DFT results

Task: estimate the SevenNet-l3i5 (machine-learned potential) result for Ni2ZnCa2 (space group Immm) (remark: without LO-TO splitting).
Answer: highest zone-center phonon 215 cm⁻¹

Task: estimate the WC result for Na2Li2CaP2 (space group R-3m) (on the lattice of Na2Li2SrP2) (remark: without LO-TO splitting).
Answer: highest zone-center phonon 406 cm⁻¹

Task: estimate the PBEsol result for SnAg2BaS4 (space group I222) (remark: without LO-TO splitting).
Answer: highest zone-center phonon 341 cm⁻¹

Q: What does MACE-MPA-0+D3(BJ) (machine-learned potential) give for Zn5CdSSe5 (space group Pm) (remark: without LO-TO splitting)?
A: The highest zone-center phonon is 297 cm⁻¹.

Task: estimate the r2SCAN result for Ba6NaCd2In3 (space group Immm) (+2% biaxial strain in the (010) plane, other dimensions held) (remark: without LO-TO splitting).
Answer: highest zone-center phonon 117 cm⁻¹

Task: estimate the rVV10 result for Sc4SSe3Te2 (space group R3m) (remark: without LO-TO splitting).
Answer: highest zone-center phonon 291 cm⁻¹

Q: What does r2SCAN give for TiRu2RhAl2 (space group Cmmm) (+2.4% uniaxial strain along [010]) (remark: without LO-TO splitting)?
A: The highest zone-center phonon is 341 cm⁻¹.

Q: What does r2SCAN give for cotunnite SrF2 (remark: without LO-TO splitting)?
A: The highest zone-center phonon is 377 cm⁻¹.
Measurements on SrF2 (fluorite, Fm-3m) find a highest zone-centre phonon of 383 cm⁻¹ (300 K).

Q: What does LDA give for Sb3Se2 (space group R-3m) (remark: without LO-TO splitting)?
A: The highest zone-center phonon is 173 cm⁻¹.

Task: estimate the PET-OMat-S (machine-learned potential) result for KS (space group P63/mmc) (remark: without LO-TO splitting).
Answer: highest zone-center phonon 440 cm⁻¹

Q: What does PBEsol give for Ga3AlN2P2 (space group Cm) (remark: without LO-TO splitting)?
A: The highest zone-center phonon is 559 cm⁻¹.

Task: estimate the HSE06 result for ScNbGe (space group P4/nmm) (remark: without LO-TO splitting).
Answer: highest zone-center phonon 275 cm⁻¹

Q: What does SevenNet-0 (machine-learned potential) give for GaZr2Sb3 (space group P-4m2) (+1.2% shear, axes [100] and [001]) (remark: without LO-TO splitting)?
A: The highest zone-center phonon is 171 cm⁻¹.

Q: What does MACE-MPA-0 (machine-learned potential) give for NiPt2Co (space group P4/mmm) (remark: without LO-TO splitting)?
A: The highest zone-center phonon is 211 cm⁻¹.

Task: estimate the r2SCAN result for CaAg2S2 (space group P-3m1) (remark: without LO-TO splitting).
Answer: highest zone-center phonon 260 cm⁻¹

Task: estimate the LDA result for SnGaSe3 (space group P-31m) (remark: without LO-TO splitting).
Answer: highest zone-center phonon 235 cm⁻¹

Q: What does HSE06 give for fluorite-type PtAl2 (space group Fm-3m) (+1.2% uniaxial strain along [111]) (remark: without LO-TO splitting)?
A: The highest zone-center phonon is 294 cm⁻¹.

Q: What does PBEsol give for InAgAt4 (space group I-4) (ε_biax = +1.6% in the (001) plane) (remark: without LO-TO splitting)?
A: The highest zone-center phonon is 151 cm⁻¹.

Q: What does HSE06 give for Al3InAs2Sb2 (space group R3m) (3 GPa) (remark: without LO-TO splitting)?
A: The highest zone-center phonon is 387 cm⁻¹.

Q: What does rVV10 give for CO2 (space group Pa-3) (2 GPa) (remark: without LO-TO splitting)?
A: The highest zone-center phonon is 2309 cm⁻¹.
When CO2 (alpha-CO2 (cubic), Pa-3) is measured, the highest zone-centre phonon is 2344 cm⁻¹ (film, 65 K, infrared transmission spectroscopy).

Q: What does r2SCAN give for CsKZrF6 (space group P312) (remark: without LO-TO splitting)?
A: The highest zone-center phonon is 566 cm⁻¹.

Q: What does PBEsol give for YRuIrSi2 (space group I-4m2) (remark: without LO-TO splitting)?
A: The highest zone-center phonon is 461 cm⁻¹.

Task: estimate the HSE06 result for LaGeN2F (space group Cmcm) (remark: without LO-TO splitting).
Answer: highest zone-center phonon 992 cm⁻¹

Task: estimate the PBEsol result for RhAuO2 (space group P63/mmc) (remark: without LO-TO splitting).
Answer: highest zone-center phonon 636 cm⁻¹

Q: What does HSE06 give for AlCo2FeC (space group P4/mmm) (ε_biax = +2% in the (100) plane) (remark: doubtful: the reference from which the result counts may be unsound; without LO-TO splitting)?
A: The highest zone-center phonon is 723 cm⁻¹.

Task: estimate the GAM result for In5P2AsSb2 (space group I-4m2) (remark: without LO-TO splitting).
Answer: highest zone-center phonon 275 cm⁻¹

Task: estimate the r2SCAN result for rutile VO2 (2.5 GPa) (remark: without LO-TO splitting).
Answer: highest zone-center phonon 661 cm⁻¹
In the lab, VO2 (low-temperature phase, P21/c) at ambient pressure shows a highest zone-centre phonon of 710 cm⁻¹ (infrared-active, E perpendicular to a_m, infrared spectroscopy).

Q: What does MACE-MPA-0 (machine-learned potential) give for Lu4Ba3O9 (space group R-3) (remark: without LO-TO splitting)?
A: The highest zone-center phonon is 658 cm⁻¹.

Q: What does r2SCAN give for Ca3BN3 (space group P4/mmm) (remark: without LO-TO splitting)?
A: The highest zone-center phonon is 1724 cm⁻¹.

Task: estimate the r2SCAN result for K2NiF4-type Rb2MgF4 (space group I4/mmm) (remark: without LO-TO splitting).
Answer: highest zone-center phonon 428 cm⁻¹

Q: What does r2SCAN+rVV10 give for Sn2SSeTe2 (space group P3m1) (remark: doubtful: it relaxed to a cell whose proportions differ from the given one's by over 8%; without LO-TO splitting)?
A: The highest zone-center phonon is 276 cm⁻¹.

Q: What does r2SCAN give for MgB2GeN4 (space group I-42m) (remark: without LO-TO splitting)?
A: The highest zone-center phonon is 938 cm⁻¹.